Calculated properties

## Al3 B1 N2 P2 [P-4m2, no. 115]
TPSS results
energy of formation: -0.78 eV per atom

## AlB2-type YB2 [P6/mmm]
DFT (PBEsol) results
density of states within about 0.4 eV of the Fermi level: 0.352 states/eV per atom
Drude plasma energy (mean over directions): 5.282 eV
Drude plasma energy (in the basal plane): 5.506 eV
Drude plasma energy (along c): 4.803 eV
resistivity times mean free path, ρλ (mean over directions): 11.16 10⁻¹⁶ Ω m²
resistivity times mean free path, ρλ (in the basal plane): 10.07 10⁻¹⁶ Ω m²

## Cu2 Se4 Sn1 Zn1 [I-42m, no. 121], -2.4% strain applied along the [110] axis
GAM results
remark: without LO-TO splitting
top optical phonon: 209 cm⁻¹
experimental value: unstrained Cu2 Se4 Sn1 Zn1 (I-4): highest zone-centre phonon 236 cm⁻¹ (powder, Raman)

## ZnCdO2 [P4/mmm], +1.2% uniaxial strain along [001]
hybrid DFT (HSE06) results
volume: 11.6 Å³ per atom

## Cr1 Mo3 Ru2 [R-3m, no. 166], (11-20) in-plane biaxial strain of -1.2%
MACE-MPA-0 (machine-learned potential) results
energy relative to the unstrained cell: 5.320 meV/atom
mean in-plane stress, positive in tension: -5.009 GPa

## Hg4 Mg2 Se3 Te3 [P1, no. 1]
DFT (PBEsol) results
transverse speed of sound in a polycrystal: 1.407 km/s
elastic Debye temperature: 150.3 K

## Ga1 Sc3 Zn2 [P-3m1, no. 164], (0001) in-plane biaxial strain of +0.8%
PET-OMat-S (machine-learned potential) results
remark: without LO-TO splitting
top optical phonon: 230 cm⁻¹

## In3Al2P5 [I-4m2]
r2SCAN+D3(BJ)-ATM results
volume: 23.3 Å³ per atom

## Ag1 Cu4 Li5 [Cmmm, no. 65], -2.25% strain along the [100] axis, no transverse cell relaxation
DFT (PBEsol) results
lowest optical phonon at the zone centre (negative if imaginary): 59.49 cm⁻¹

## ordered CdSe0.5S0.5 [P-4m2, no. 115], superlattice, 1/1 stacking
PET-OMat-S (machine-learned potential) results
mean lattice thermal conductivity at 300 K: 11.20 W/(m K)
lattice thermal conductivity across the c axis at 300 K: 11.28 W/(m K)
lattice thermal conductivity along the c axis at 300 K: 11.02 W/(m K)
mean lattice thermal conductivity at 300 K with a single isotope of each element: 11.56 W/(m K)

## Na3AuSe2 [R-3c]
DFT (PBEsol) results
static permittivity: 8.6

## Au3 Cs1 P2 Rb2 [R-3m, no. 166]
DFT-LDA results
volume: 26.5 Å³ per atom

## As1 Bi3 In4 [R3m, no. 160]
DFT (PBEsol) results
density of states within about 0.2 eV of the Fermi level: 0.114 states/eV per atom
shear modulus (Hill average): 15.49 GPa
Young's modulus (Hill average): 41.04 GPa
elastic constant C11: 62.05 GPa
elastic constant C12: 29.18 GPa
elastic constant C13: 25.13 GPa

## Cd1 Cu2 S4 Ti1 [I-42m, no. 121]
DFT (r2SCAN) results
calculated smallest direct gap: 1.009 eV

## Co1 Cu2 Pt6 W3 [Cmmm, no. 65]
EAM (force field) results
volume: 14.7 Å³ per atom

## Hf4ZrS9Te [P3m1]
rVV10 results
elastic constant C33: 43.08 GPa
elastic constant C44: 9.81 GPa
Poisson's ratio (Hill average): 0.241

## LiKSSe4 [I-4]
MS-B86bl results
volume: 33.8 Å³ per atom

## MnAlGe [Pnma]
DFT (PBEsol) results
energy of formation: -0.22 eV per atom

## I6 Na1 Rb2 Rh1 [P-3m1, no. 164]
DFT (PBEsol) results
energy of formation: -1.12 eV per atom

## F6 Ga1 In1 Mn1 [P312, no. 149]
DFT (PBEsol) results
mean electron mass: 0.51 electron masses

## Cu1 Rh2 Si1 [P4/mmm, no. 123]
vdW-DF3-opt1 results
energy of formation: -0.49 eV per atom

## CuAl7 [P4/mmm]
DFT (PBEsol) results
remark: without LO-TO splitting
top optical phonon: 337 cm⁻¹

## AlB2-type ScB2, +1.6% equibiaxial strain in (0001), other strain components zero
TM results
density of states within about 0.2 eV of the Fermi level: 0.301 states/eV per atom
mean Fermi velocity: 6.109 10⁵ m/s
energy relative to the unstrained cell: 8.455 meV/atom
mean in-plane stress, positive in tension: 8.661 GPa

## Be1 S2 Zn1 [P3m1, no. 156], -3% strain along the [1-100] axis, no transverse cell relaxation
DFT (PBEsol) results
calculated smallest direct gap: 3.083 eV